{"formula": "monoclinic Ba2Hg3O4I2", "sg": "C2/m", "xc": "DFT (r2SCAN)", "energy of formation [eV/atom]": -1.40}
{"formula": "Hf2TcOs", "sg": "Fm-3m", "xc": "DFT (PBEsol)", "density [g/cm³]": 16.00, "states at Fermi level [per eV per atom]": 0.76}
{"formula": "tetragonal Sr2ZnO2Cl2", "sg": "I4/mmm", "xc": "r2SCAN+rVV10", "energy of formation [eV/atom]": -2.64}
{"formula": "CaTaO2N", "sg": "Cc", "xc": "hybrid DFT (HSE06)", "volume [Å³/atom]": 12.5}
{"formula": "monoclinic Si4O7(OH)2", "sg": "C2/c", "xc": "r2SCAN+rVV10", "density [g/cm³]": 2.42, "energy above competing phases [meV/atom]": 36, "cohesive energy [eV/atom]": 5.93}
{"formula": "monoclinic thallium iron oxide Tl3Fe5O9", "sg": "C2", "xc": "DFT (r2SCAN)", "density [g/cm³]": 7.36, "cohesive energy [eV/atom]": 4.62}
{"formula": "IrPTe", "sg": "P213", "xc": "hybrid DFT (HSE06)", "calculated band gap [eV]": 1.55}
{"formula": "hexagonal thorium osmium iodide Th2Os2I", "sg": "P6_3/mmc", "xc": "r2SCAN+rVV10", "energy of formation [eV/atom]": -0.51}
{"formula": "hexagonal Ba-Rh-In compound Ba2Rh9In7", "sg": "P6mm", "case": "NM calculation", "xc": "DFT (r2SCAN)", "energy of formation [eV/atom]": -0.43}
{"formula": "orthorhombic Sr-Zn compound SrZn2", "sg": "Imma", "measured": "volume 24.28 Å³/atom (diffraction)", "xc": "DFT (PBE)", "volume [Å³/atom]": 24.2}
{"formula": "monoclinic sodium magnesium aluminum nitride NaMgAlN2", "sg": "P2/m", "xc": "r2SCANh", "calculated least direct gap [eV]": 3.33, "density [g/cm³]": 2.82, "energy above competing phases [meV/atom]": 38}
{"formula": "orthorhombic vanadium technetium boride VTcB2", "sg": "Amm2", "xc": "the RPA on formation and cohesion (on PBEsol's orbitals)", "formation energy by the RPA [eV per atom]": -0.62, "cohesive energy by the RPA [eV per atom]": 6.34}
{"formula": "monoclinic sodium cobalt iron oxide Na2CoFe2O5", "sg": "Cc", "xc": "DFT (r2SCAN)", "largest atomic moment [μB]": 3.53, "magnetisation [T]": 0.00, "lead of parallel spins over the best other order [meV per magnetic atom]": -267}
{"formula": "Cu2Fe2SeS3", "sg": "C2", "xc": "r2SCAN+rVV10", "largest atomic moment [μB]": 3.34, "magnetisation [T]": 0.00, "lead of parallel spins over the best other order [meV per magnetic atom]": -388}
{"formula": "rhombohedral scandium titanium oxide ScTiO3", "sg": "R-3", "xc": "DFT (r2SCAN)", "calculated least direct gap [eV]": 0.25}
{"formula": "hexagonal Ba-In compound BaIn2", "sg": "P6/mmm", "xc": "DFT (r2SCAN)", "shear modulus [GPa]": 21, "Young's modulus [GPa]": 52}
{"formula": "hexagonal TlSbO3", "sg": "P6_3mc", "xc": "hybrid DFT (HSE06)", "calculated band gap [eV]": 3.54}
{"formula": "rhombohedral Sc-Fe-Co compound Sc2Fe3Co", "sg": "R-3m", "xc": "DFT (r2SCAN)", "volume [Å³/atom]": 14.5}
{"formula": "BaV3S6", "sg": "P-1", "xc": "DFT (r2SCAN)", "energy of formation [eV/atom]": -1.43}
{"formula": "Ca2FeGaO5", "sg": "Ima2", "xc": "DFT (r2SCAN)", "calculated least direct gap [eV]": 1.32}
{"formula": "tetragonal La4SbTe7", "sg": "P-4m2", "xc": "DFT (r2SCAN)", "density [g/cm³]": 6.76, "energy above competing phases [meV/atom]": 6, "cohesive energy [eV/atom]": 4.44, "states at Fermi level [per eV per atom]": 0.18}
{"formula": "orthorhombic Ti-Zn-Al compound Ti3ZnAl6", "sg": "Cmmm", "xc": "DFT (r2SCAN)", "net moment [μB/atom]": 0.00}
{"formula": "monoclinic silver manganese fluoride AgMnF4", "sg": "P2_1/c", "xc": "DFT (PBE)", "largest atomic moment [μB]": 3.20, "magnetisation [T]": 0.52, "lead of parallel spins over the best other order [meV per magnetic atom]": 1}
{"formula": "CoMnPdF6", "sg": "P312", "xc": "r2SCAN+U", "energy of formation [eV/atom]": -2.23}